DFT results

Within AM05, trigonal BaCaZn2Ge2 (space group P-3m1) is found to have a ΔHf of -0.51 eV atom⁻¹.

orthorhombic ZrTi5Ga2N2 (space group Amm2) was studied in DFT-PBEsol, where its incompressibility equals 162 GPa.

Within PET-OMat-S (machine-learned potential), orthorhombic Ga2NSb (space group Pmc21) (under uniaxial strain of +1.2% in the [100] direction) is found to have a lowest optical phonon frequency at Γ (imaginary shown as negative) of 52.06 cm⁻¹.

monoclinic Ca2Os2Ge2C (space group C2/m) (+3.6% [010]/[001] shear strain) was studied in DFT-PBEsol, where its lowest optical phonon frequency at Γ (imaginary shown as negative) equals 103.6 cm⁻¹.

tetragonal PbGaAlS4 (space group P4/nbm) was studied in DFT-HSE06, where its computed Eg^dir equals 2.895 eV.

Within DFT-PBEsol, orthorhombic PdPtGeSi (space group Pmc21) is found to have an incompressibility of 166 GPa.

Rb3CrO3F3 (space group R3) (on the lattice of Rb3MoO3F3) was studied in DFT-PBEsol, where its computed Eg^dir equals 2.488 eV.

Within r2SCAN+D4, AuPS2 (space group Cm) (+0.8% uniaxial strain along [001]) is found to have an atomic volume of 21.8 Å³ per atom.

Within MACE-MPA-0+D3(BJ) (machine-learned potential), monoclinic Sn5GeAs6 (space group Cm) is found to have an atomic volume of 27.1 Å³ per atom.

epsilon-FeSi (space group P213) (+1% isotropic strain within the (001) plane) was studied in PET-MAD-S 1.6 (machine-learned potential) (remark: without LO-TO splitting), where its highest Γ-point phonon frequency equals 461 cm⁻¹. Experimentally, unstrained FeSi (cubic, P213) has a highest zone-centre phonon of 466 cm⁻¹ (single crystal, 20 K, infrared reflectivity with Kramers-Kronig analysis).

cubic MgGa5O8 (space group F-43m) was studied in BLYP, where its density of electronic states g(E) within roughly 0.4 eV on either side of the Fermi level equals 0.087 states/eV per atom.

VCr3Se5S (space group P1) was studied in MACE-MPA-0 (machine-learned potential), where its atomic volume equals 20.0 Å³ per atom.

rhombohedral Ti2ZnN (space group R-3m) was studied in PET-OMat-S (machine-learned potential), where its atomic volume equals 13.2 Å³ per atom.

Within r2SCANh, cubic CsLiSO4 (space group F-43m) is found to have a computed Eg^dir of 6.867 eV.

monoclinic NaC2Se2 (space group C2/m) was studied in DFT-PBEsol (remark: without LO-TO splitting), where its highest Γ-point phonon frequency equals 1417 cm⁻¹.

Within DFT (LDA), tetragonal PbMg4SeTe4 (space group I4/mmm) (P = 4 GPa) is found to have an atomic volume of 24.4 Å³ per atom.

cubic InP (space group F-43m) (+2.4% [110]/[001] shear strain) was studied in DFT-PBEsol (remark: without LO-TO splitting), where its highest Γ-point phonon frequency equals 298 cm⁻¹. As measured, unstrained InP (zincblende, F-43m) has a highest zone-centre phonon of 308.2 cm⁻¹ (4.2 K, quoted from earlier work).

trigonal MgHg2Zn3Te6 (space group P3m1) (under uniaxial strain of -1.2% in the [0001] direction) was studied in DFT-r2SCAN (remark: without LO-TO splitting), where its highest Γ-point phonon frequency equals 278 cm⁻¹.

cubic Mg2HgPb (space group Fm-3m) was studied in PET-MAD-S 1.6 (machine-learned potential), where its ΔHf equals -0.10 eV atom⁻¹.

Within DFT-PBEsol, chalcopyrite CaGeN2 is found to have a ΔHf of -0.79 eV atom⁻¹.

Within SevenNet-l3i5 (machine-learned potential), VFe4AlSi2 (space group R-3m) (-0.75% biaxial strain in the (10-10) plane) (remark: without LO-TO splitting) is found to have a highest Γ-point phonon frequency of 360 cm⁻¹.

rhombohedral ScInS2 (space group R-3m) was studied in MACE-MPA-0+D3(BJ) (machine-learned potential), where its ΔHf equals -1.43 eV atom⁻¹.

Within DFT-HSE06, rhombohedral TaV2C2 (space group R-3m) is found to have an incompressibility of 274 GPa.

Within PBEsol+SOC, trigonal Ba3FeBi2O9 (space group P-3m1) is found to have a magnetic moment per atom of 0.28 μB/atom.

Within DFT-PBEsol, Mg4ZnS2Se3 (space group Imm2) (-1.5% biaxial strain in the (001) plane) is found to have an atomic volume of 23.6 Å³ per atom.

Within PET-OMat-S (machine-learned potential), rhombohedral NaAg2ScCl6 (space group R3) is found to have a stiffness matrix element C44 of 6.70 GPa, a Poisson's ratio (Voigt–Reuss–Hill average) of 0.390, a polycrystalline longitudinal elastic wave velocity vl of 3.293 km/s, a shear sound speed (polycrystalline) of 1.397 km/s and a Debye characteristic temperature from elastic data of 161.0 K.

Within DFT-r2SCAN, trigonal HfHgS2 (space group P3m1) (remark: doubtful) is found to have a computed band-gap energy of 0.33 eV.

Within DFT-r2SCAN, cubic Ti4Pt4SiGe3 (space group P-43m) is found to have an incompressibility of 171 GPa.

Within HSEsol, Sr2ScTaO6 (space group P4/mmm) (on the lattice of Ba2ScTaO6) is found to have a computed Eg^dir of 4.536 eV.

Within DFT-r2SCAN, tetragonal Sc2RhSn (space group P4/mmm) is found to have an atomic volume of 19.6 Å³ per atom.

monoclinic YNbO4 (space group P2/c) was studied in DFT-PBEsol, where its average electron effective mass equals 1.84 m0.

FrOsF6 (space group R-3m) was studied in DFT (LDA) (remark: doubtful: it includes the strain energy of another functional's geometry), where its ΔHf equals -2.24 eV atom⁻¹.